DFT results

compound  symmetry  case  method  remark  result  expt.
SnS2 (stannic sulfide)  -  two-dimensional structure, biaxially strained in plane by +2%  HSE06@PBE  -  calculated minimum vertical band gap 2.672 eV  -
NiV2Ge2 (nickel vanadium germanide)  C2/m, no. 12  constrained to the NiTi2Ge2 lattice  PBEsol  doubtful: the average over energy may be far from the value at the Fermi level itself, and can even change the other way  density of states within about 0.2 eV of the Fermi energy 0.753 states/eV per atom  -
ordered ZrFe4Si0.5Ge1.5  Amm2, no. 38  AFM stacking of FM (100) layers  HSE06  -  mean atomic volume 15 Å^3/atom  -
Fe3Pt12Al intermetallic  P4/mmm, no. 123  +2.25% biaxial strain parallel to (001)  MACE-MPA-0 (machine-learned potential)  -  E_strain 12.37 meV atom⁻¹; mean in-plane stress σ∥ (positive = tensile) 5.503 GPa  -
Li3AsO4 (lithium orthoarsenate)  P-43n, no. 218  (001) biaxial strain, ε∥ = +3%, ε⊥ = 0  HSE06  -  average nearest-neighbor distance ⟨dNN⟩ 1.841 Å; d_min(As–first shell) 1.701 Å; first-shell As bond distance (max.) 1.701 Å  -
BiSb6As  R3m, no. 160  -  PBEsol  -  mean atomic volume 30 Å^3/atom  -
HfCoSn intermetallic  P-62m, no. 189  -  PBEsol  -  mean atomic volume 17 Å^3/atom  -
Pt2PbSi2 (platinum lead silicide)  P63/mmc, no. 194  -  r2SCAN  -  density ρ 11.65 g/cm3; average nearest-neighbor distance ⟨dNN⟩ 2.491 Å; a-axis length 4.066 Å; c lattice constant 13.02 Å; average Pb-site bond length (6 nearest neighbors) 2.898 Å  -
TaAg3SSe3  R3m, no. 160  +2% biaxial strain parallel to (11-20)  LDA  -  calculated band gap Eg 1.2 eV  -
CoMg2PN4  I-42m, no. 121  -  MS-B86bl  -  net magnetic moment μ 0.0 Bohr magnetons per atom  -
C10H10O2S2  C2/c, no. 15  +1.5% biaxial strain parallel to (010)  DD-r2SCANH  -  calculated minimum vertical band gap 6.461 eV  -
MnIr3Al2 intermetallic  P-3m1, no. 164  -  vdW-DF-C09  doubtful: it includes the strain energy of another functional's geometry  formation enthalpy -0.7 eV per atom  -
ScAlO3 (scandium orthoaluminate)  P21/m, no. 11  -  HSE06  -  bulk modulus B0 161 GPa  ScAlO3 (GdFeO3-type perovskite, Pnma): bulk modulus = 218 GPa (isothermal, from high-pressure compression)
Fe3ZnCd2 intermetallic  P4/mmm, no. 123  -  PBEsol  -  bulk modulus B0 133 GPa  -
ordered Ga0.5Al0.5P0.25As0.75  P3m1, no. 156  ε_[0001] = +1%, uniaxial  SCAN  -  mean atomic volume 22 Å^3/atom  -
Ba2IrCuO6 (barium iridium copper oxide)  I4/m, no. 87  +1% biaxial strain parallel to (100)  MACE-MPA-0 (machine-learned potential)  -  E_strain 1.244 meV atom⁻¹; mean in-plane stress σ∥ (positive = tensile) 1.389 GPa  -
YHfTaO6 (yttrium hafnium tantalum oxide)  P-31c, no. 163  -  rSCAN  doubtful  hole eff. mass (directional harmonic avg.) 2.055 mₑ  -
C4H8N2OS  P21/c, no. 14  -  r2SCAN+D3(BJ)  -  mean atomic volume 10 Å^3/atom  volume = 10.29 Å³/atom (298 K, diffraction)
C6H18B3Cl6N3Ge3  R3c, no. 161  -  rVV10  without LO-TO splitting  highest phonon wavenumber at q = 0 (without LO–TO splitting) 3444 cm^-1  -
Sr4Al5Si  Amm2  -  PBEsol  -  formation enthalpy -0.2 eV per atom  -
TaPb2 intermetallic  Fddd, no. 70  -  PBEsol  -  mean atomic volume 24 Å^3/atom  -
Mg2Hg3Zn2Te7  R3m  -1.5% biaxial strain in the (10-10) plane  r2SCAN  -  mean atomic volume 32 Å^3/atom  -
ordered Ba0.5Sr0.5Al2S2Se2  C222, no. 21  -  PBEsol  -  formation enthalpy -1.4 eV per atom  -
Sc9In2GaN3 (scandium indium gallium nitride)  P-3m1, no. 164  -  r2SCAN  -  density ρ 4.732 g/cm3; average nearest-neighbor distance ⟨dNN⟩ 2.399 Å; a-axis length 6.275 Å; c lattice constant 7.678 Å; average Sc-site bond length (2 nearest neighbors) 2.218 Å  -